r2SCAN gives CaFe4P12 [Im-3] a magnetic moment of 0.10 Bohr magnetons per atom.
PBE predicts that the aluminum niobium oxide Al$_2$Nb$_6$O$_{11}$ [P$\bar{3}$m1] has a magnetic moment of 0.00 Bohr magnetons per atom.
r2SCAN gives the barium nickel germanide BaNi$_5$Ge$_3$ [Cmcm] a volume per atom of 15.5 Å³ per atom.
r2SCAN gives the indium osmium oxide InOsO$_4$ [P2$_1$/c] a calculated bandgap of 0.48 eV.
r2SCAN+U gives the barium titanium fluoride BaTiF$_5$ [Imma] an E$_{form}$ of -3.84 eV per atom.
r2SCAN+rVV10 predicts that the palladium technetium chloride PdTcCl$_6$ [P$\bar{1}$] has a volume per atom of 22.4 Å³ per atom.
r2SCAN predicts that BaNa$_2$O$_{14}$Si$_4$Ti$_2$ [Ima2] has a volume per atom of 12.8 Å³ per atom. In experiments on it, the volume is 12.68 Å³/atom (diffraction).
r2SCAN+rVV10 predicts that LiGa2BrCl6 [Cc] has a calculated E$_g$ (direct) of 4.68 eV.
r2SCAN predicts that MnFeCo4Si2 [P4/mmm] has an E$_{form}$ of -0.47 eV per atom.
r2SCAN gives intermetallic ZrFeCo$_4$ [F$\bar{4}$3m] a calculated density of 8.32 g/cm3, a formation energy with respect to competing phases of 65 meV/atom, an atomization energy per atom of 5.03 eV per atom and a density of states at the Fermi level of 0.62 per eV per atom.
r2SCAN gives the cesium scandium hafnium oxide CsScHfO$_4$ [P$\bar{1}$] (gap: HSE06, wavelength: 589, thickness: 500) a calculated Kane energy E$_P$ of the lowest direct interband transition of 0.83 eV.
r2SCAN+rVV10 gives VI2 [P2/m] a magnetic moment of 1.00 Bohr magnetons per atom.